1. LiGaS2 (space group Pna21): vdW-DF2 ΔH<sub>f</sub> -1.2 eV atom⁻¹
2. tetragonal Zn<sub>3</sub>As<sub>2</sub> (zinc arsenide) (space group P4<sub>2</sub>/nmc, #137): AM05 ΔH<sub>f</sub> -0.1 eV atom⁻¹; vs experimental value: formation enthalpy = -136 kJ/mol, or -0.282 eV/atom
3. monoclinic BiCdO<sub>2</sub>Cl (space group P2<sub>1</sub>/m, #11): hybrid DFT (HSE06) ΔH<sub>f</sub> -1.2 eV atom⁻¹
4. tetragonal NaBH<sub>4</sub> (sodium tetrahydroborate) (space group P4<sub>2</sub>/nmc, #137): HSE06+D3 ΔH<sub>f</sub> -0.4 eV atom⁻¹; vs experimental value: NaBH4 (Fm-3m): formation enthalpy = -188.6 kJ/mol (298 K)
5. monoclinic Cs<sub>2</sub>SnP<sub>2</sub>Se<sub>6</sub> (space group P2<sub>1</sub>/c, #14): rVV10 ΔH<sub>f</sub> -0.6 eV atom⁻¹
6. monoclinic CeWO<sub>4</sub>Cl (space group Pc, #7): PBE+D3 ΔH<sub>f</sub> -2.6 eV atom⁻¹
7. C54 TiSi2 (space group Fddd): DFT (PBEsol) ΔH<sub>f</sub> -0.7 eV atom⁻¹; vs experimental value: formation enthalpy = -170.9 kJ/mol (powder, high-temperature calorimetry)
8. trigonal PdTe<sub>2</sub> (palladium ditelluride) (space group P-3m1, #164): DFT (r2SCAN) ΔH<sub>f</sub> -0.3 eV atom⁻¹; vs experimental value: formation enthalpy = -75.75 kJ/mol (298.15 K, solution calorimetry)
9. tetragonal Cr<sub>5</sub>B<sub>3</sub> (space group I4/mcm, #140): r²SCAN+D4 ΔH<sub>f</sub> -0.3 eV atom⁻¹; vs experimental value: formation enthalpy = -248.9 kJ/mol (tetragonal, 298 K)
10. CsGeI3 (space group R3m): revPBE (remark: it relaxed far from the starting structure) ΔH<sub>f</sub> -0.8 eV atom⁻¹
11. NiSO4 (space group Cmcm): DFT-LDA ΔH<sub>f</sub> -1.4 eV atom⁻¹; vs experimental value: formation enthalpy = -873 kJ/mol, or -1.508 eV/atom (powder, 298.15 K, calorimetry)
12. stannite-type CZTSe: optB86b-vdW ΔH<sub>f</sub> -0.4 eV atom⁻¹; vs experimental value: Cu2ZnSnSe4 (I-4): formation enthalpy = -392 kJ/mol (calorimetry of direct synthesis from the elements)
13. wurtzite AlN (space group P63mc): MS2 ΔH<sub>f</sub> -1.5 eV atom⁻¹; vs experimental value: formation enthalpy = -318.6 kJ/mol (hexagonal)
14. orpiment (arsenic(III) sulfide): LAK ΔH<sub>f</sub> -0.2 eV atom⁻¹; vs experimental value: formation enthalpy = -96.2 kJ/mol (orpiment, 298.15 K)
15. C14 ScFe2 (space group P63/mmc): r²SCAN+rVV10 ΔH<sub>f</sub> -0.1 eV atom⁻¹
16. tetragonal tungsten disilicide: PBE0 ΔH<sub>f</sub> -0.4 eV atom⁻¹; vs experimental value: formation enthalpy = -93.5 kJ/mol (298 K)
17. orthorhombic KAg<sub>11</sub>V<sub>4</sub>O<sub>16</sub> (space group Pbca, #61): DFT (r2SCAN) ΔH<sub>f</sub> -1.4 eV atom⁻¹
18. CdI2-type germanium diiodide (space group P-3m1, #164): optB88-vdW ΔH<sub>f</sub> -0.4 eV atom⁻¹; vs experimental value: formation enthalpy = -92 kJ/mol (298 K)
19. marcasite-type ruthenium diarsenide (space group Pnnm, #58): r²SCAN+D4 ΔH<sub>f</sub> -0.5 eV atom⁻¹
20. orthorhombic Cr<sub>2</sub>SiO<sub>4</sub> (chromium(II) orthosilicate) (space group Fddd, #70): revTPSS ΔH<sub>f</sub> -2.0 eV atom⁻¹
21. orthorhombic lanthanum indate (space group Pnma, #62): vdW-DF2 ΔH<sub>f</sub> -2.8 eV atom⁻¹
22. γ-Ni<sub>31</sub>Si<sub>12</sub>: BEEF-vdW ΔH<sub>f</sub> -0.5 eV atom⁻¹; vs experimental value: formation enthalpy = -1850 kJ/mol
23. NbSbO4 (space group Pna21): DFT (PBE) ΔH<sub>f</sub> -2.1 eV atom⁻¹
24. K2Mo3O10 (space group C2/c): r²SCAN+D4 ΔH<sub>f</sub> -2.2 eV atom⁻¹
25. tetragonal Ru<sub>2</sub>Ge<sub>3</sub> (space group P-4c2, #116): hybrid DFT (HSE06) ΔH<sub>f</sub> -0.5 eV atom⁻¹
26. monoclinic TaCl<sub>4</sub> (tantalum tetrachloride) (space group C2/m, #12): rev-vdW-DF2 ΔH<sub>f</sub> -1.5 eV atom⁻¹; vs experimental value: formation enthalpy = -705 kJ/mol (monoclinic, 298 K)
27. monoclinic Na<sub>2</sub>IrO<sub>3</sub> (sodium iridate) (space group C2/m, #12): revPBE ΔH<sub>f</sub> -1.1 eV atom⁻¹
28. CuHg(SeO3)2 (space group P21/c): BEEF-vdW ΔH<sub>f</sub> -0.6 eV atom⁻¹
29. Na2SO3 (space group P-3): SCAN ΔH<sub>f</sub> -1.9 eV atom⁻¹; vs experimental value: formation enthalpy = -263.1 kcal/mol (298 K)
30. NZP-type RbTi<sub>2</sub>(PO<sub>4</sub>)<sub>3</sub>: optB88-vdW ΔH<sub>f</sub> -2.7 eV atom⁻¹
31. tetragonal Sm<sub>2</sub>Ti<sub>2</sub>O<sub>5</sub>S<sub>2</sub> (space group I4/mmm, #139): revTPSS ΔH<sub>f</sub> -3.0 eV atom⁻¹
32. fergusonite lanthanum niobate: B3LYP ΔH<sub>f</sub> -3.5 eV atom⁻¹